Simulation summary

NbSb2 (C2/m) by r²SCAN => min. Sb–1NN distance 2.813 Å, distance from antimony to the furthest atom in its first coordination sphere 3.049 Å
WGe2 (I4/mmm), -0.75% uniaxial strain along [001] by PW91 => density of states N(E) averaged over approximately EF ± 0.2 eV 0.263 states/eV per atom, average electron speed at the Fermi level 4.539 10⁵ m/s
LaFe2P2 (I4/mmm), -1.6% biaxial strain in the (001) plane by r²SCAN => density of states N(E) averaged over approximately EF ± 0.2 eV 0.744 states/eV per atom
CoFe3Ni4Pd4 (Pmm2), under biaxial strain of +1.6% in the (001) plane, other dimensions fixed by EAM (force field) => elastic strain energy 6.421 meV per atom, average in-plane stress (σxx + σyy)/2 (tensile > 0) 4.941 GPa
vacancy-ordered double perovskite Cl6Cs2Te, under uniaxial strain of -0.5% in the [110] direction by GGA-PBEsol => static εr 8
Si (Ia-3) by PW91 => calculated energy band gap 0.0 eV; vs observed: band gap 0.03 eV (far-infrared transmission)
ordered TiCl1.5I1.5 (Pm), under uniaxial strain of +2.25% in the [010] direction by RPBE => total magnetic moment per atom 0.0 μB per atom
SiBr4 (P21/c), +1.5% biaxial strain in the (100) plane by LDA => electron band mass 0.79 m_e
AgCuCl2 (P3m1), -2.4% biaxial strain in the (0001) plane by GFN1-xTB (tight binding) (remark: without LO-TO splitting) => highest-frequency Γ mode without LO–TO splitting 270 cm⁻¹
O8Ru3W (Pmmm), (001) biaxial strain, ε = -0.5% by GGA-PBEsol => volume 11 Å^3/atom
bixbyite O3Y2, (001) biaxial strain, ε = +2.4% by r²SCAN => density 4.911 g cm⁻³, mean NN distance 2.270 Å, min. Y–1NN distance 2.262 Å, distance from yttrium to the furthest atom in its first coordination sphere 2.361 Å, out-of-plane strain ε⊥ for the (001) orientation -2.496 %; vs observed: unstrained O3Y2 (bixbyite, Ia-3): density 5.06 g/cm³ (single crystal)
FeGe2 (Fmmm), +3% shear strain between [100] and [001] by GGA-PBEsol => calculated energy band gap 0.0 eV; vs observed: unstrained FeGe2 (I4/mcm): band gap 0 eV (metallic, no gap)
ordered Sc0.5Al0.5N (P4/mmm), under biaxial strain of +3% in the (100) plane, other dimensions fixed by GGA-PBE => harmonic average of the effective mass of holes over crystal directions 0.281 m_e, elastic strain energy 28.57 meV per atom, average in-plane stress (σxx + σyy)/2 (tensile > 0) 14.29 GPa
CuIrSc4Zn2 (R-3m) by PET-MAD-S 1.6 (machine-learned potential) => stiffness matrix element C44 41.02 GPa, polycrystalline Poisson's ratio ν (Hill average) 0.283, longitudinal sound speed in the polycrystalline material 4.748 km s⁻¹, transverse sound velocity vt of the polycrystalline aggregate 2.611 km s⁻¹, Debye temperature (elastic) 333.4 K
Mo2ReSe8W, two-dimensional (2D) nanosheet, with the lattice vectors of WMo2ReS8 by GGA-PBE => calculated energy band gap 0.0 eV
AlInO6Zn3 (R3m), under uniaxial strain of +1% in the [0001] direction by HSE06+D3(BJ) => calculated lowest direct bandgap 3.045 eV
Co2Fe2NiPt (Amm2) by GGA-PBEsol => distance from iron to the furthest atom in its first coordination sphere 2.577 Å
Ni6Si2Ge (P-6) by GGA-PBEsol => density 8.055 g cm⁻³, mean NN distance 2.321 Å, unit-cell parameter a 6.348 Å, c 2.841 Å, mean first-shell distance at the Ni site 2.457 Å
ordered Ge0.75Si0.25 (R3m), under biaxial strain of -3% in the (10-10) plane, other dimensions fixed by GGA-PBE => lowest optical phonon frequency at Γ (imaginary shown as negative) 58.44 cm⁻¹
LaO7Si2Y (C2) by MACE-MPA-0 (machine-learned potential) => G_VRH 46.72 GPa, Hill Young's modulus EH 124.1 GPa, polycrystalline Poisson's ratio ν (Hill average) 0.329, longitudinal sound speed in the polycrystalline material 6.567 km s⁻¹, transverse sound velocity vt of the polycrystalline aggregate 3.319 km s⁻¹, Debye temperature (elastic) 458.6 K
BaCs2Si4 (Ima2) by r2SCAN+D4 => calculated energy band gap 1.4 eV
F6O4PbZr3 (Fm-3m) by r²SCAN (remark: without LO-TO splitting) => highest-frequency Γ mode without LO–TO splitting 664 cm⁻¹
BiLuSbY (R3m) by PBEsol+SOC (remark: doubtful: it includes the strain energy of another functional's geometry) => E_f -1.0 eV per atom
Li2MgTl (Fm-3m) by GGA-PBEsol => E_f -0.2 eV per atom